{"compound": "SrMg4Ga2", "space_group": "Cmmm", "method": "r²SCAN", "bulk modulus [GPa]": 43}
{"compound": "beta-NaFeO2-type cadmium germanium nitride", "method": "r²SCAN", "density [g/cm³]": 6.72, "energy above competing phases [meV/atom]": -10, "cohesive energy [eV/atom]": 3.72}
{"compound": "Hf3CS3", "space_group": "P21/m", "method": "r²SCAN", "net magnetic moment [μB/atom]": 0.00}
{"compound": "BaPd2In", "space_group": "Pmmn", "system": "neutral V_Ba, in the barium-rich limit", "method": "r²SCAN", "formation energy [eV]": 3.44}
{"compound": "ZrNb5C4N2", "space_group": "C2/m", "system": "nonmagnetic calculation", "method": "r²SCAN", "formation energy [eV/atom]": -0.88}
{"compound": "magnesium tetraboride (MgB4)", "space_group": "Pnma", "method": "HSE06", "net magnetic moment [μB/atom]": 0.00}
{"compound": "(111) MgVO3 surface", "space_group": "Cmcm", "method": "r²SCAN", "surface energy [J/m2]": 0.83}
{"compound": "chalcopyrite copper indium diselenide", "method": "r²SCAN+rVV10", "bulk modulus [GPa]": 65, "measured": "bulk modulus 72 GPa (X-ray diffraction in a diamond anvil cell)"}
{"compound": "(110) Sc3Ga5O12 surface", "space_group": "P-1", "method": "r²SCAN", "surface energy [J/m2]": 0.65}
{"compound": "Sr2BeO3", "space_group": "C2/c", "method": "r²SCAN", "mean surface energy of the equilibrium shape [J/m²]": 0.817, "share of the equilibrium shape on its main form of face [%]": 38, "flatness of the equilibrium shape": 1.04, "elongation of the equilibrium shape": 1.21, "sphericity of the equilibrium shape": 0.93, "formation energy of a 5 nm particle [eV per atom]": -2.801}
{"compound": "(011) CsDyCdSe3 surface", "space_group": "Cmcm", "method": "r²SCAN+rVV10", "surface energy [J/m2]": 0.49}
{"compound": "(0001) Y2SiCl2 surface", "space_group": "R-3m", "method": "r²SCAN+rVV10", "semilocal electron affinity [eV]": 4.32, "semilocal ionisation energy [eV]": 4.37}
{"compound": "cubic dicalcium germanide", "method": "r²SCAN", "density [g/cm³]": 2.75, "energy above competing phases [meV/atom]": -75, "cohesive energy [eV/atom]": 3.41}
{"compound": "Hf2Ta3Si4", "space_group": "Pnma", "method": "r²SCAN", "shear modulus [GPa]": 116, "Young's modulus [GPa]": 290}
{"compound": "(101) CdZnGe2As4 surface", "space_group": "I-4", "method": "r²SCAN+rVV10", "surface energy [J/m2]": 0.77}
{"compound": "(100) rocksalt titanium mononitride surface", "method": "RPBE", "remark": "on (100), O next to Ti, H to N and Ti", "barrier to splitting gaseous H2O in RPBE [eV]": 0.22, "barrier to splitting adsorbed H2O in RPBE [eV]": 0.43, "transition-state energy for splitting H2O in RPBE [eV]": 0.22}
{"compound": "(211) In4PbBi3 surface", "space_group": "I4/mcm", "method": "r²SCAN+rVV10", "surface energy [J/m2]": 0.49}
{"compound": "LiZnSb", "space_group": "P63mc", "method": "HSE06+D3", "computed least direct gap [eV]": 1.00, "computed band gap with spin-orbit coupling [eV]": 0.67, "density [g/cm³]": 5.64, "energy above competing phases [meV/atom]": -68, "measured": "density 5.222 g/cm³ (GaGeLi type)"}
{"compound": "Zr15NbO32", "space_group": "P1", "method": "r²SCAN", "volume [Å³/atom]": 11.8}
{"compound": "BiSnO2Cl", "space_group": "I4mm", "method": "the RPA on parting layers (on PBEsol's orbitals, with r²SCAN+rVV10's spacing and relaxation)", "exfoliation energy by the RPA [meV/Å²]": 24.9}
{"compound": "MnFe8", "space_group": "I4/mmm", "method": "r²SCAN", "largest atomic moment [μB]": 3.12, "magnetisation [T]": 0.00, "size of the spin polarisation at Fermi level [%]": 0.00, "lead of parallel spins over the best other order [meV per magnetic atom]": -20}
{"compound": "Ti5ON4", "space_group": "Immm", "method": "r²SCAN", "elongation of the equilibrium shape": 1.02, "flatness of the equilibrium shape": 1.02, "mean surface energy of the equilibrium shape [J/m²]": 1.42, "formation energy of a 5 nm particle [eV per atom]": -1.958, "sphericity of the equilibrium shape": 0.83}
{"compound": "SrLu2O4", "space_group": "Pnma", "method": "r²SCAN", "volume [Å³/atom]": 13.9}
{"compound": "(100) BaSm2Te4 surface", "space_group": "Pnma", "method": "r²SCAN+rVV10", "surface energy [J/m2]": 0.51}